| compound | space group | functional | largest spin moment within a sphere [μB] | best other order less best altermagnet [meV per magnetic atom] | expt. |
|---|---|---|---|---|---|
| schafarzikite (FeSb2O4) | - | r2SCAN+U | 3.47 | -10 | ordered moment = 3.8 μB (for Fe, 4.2 K, neutron powder diffraction) |
| Ag3Ni2O4 | P63/mmc | r2SCAN+U | 1.33 | -15 | - |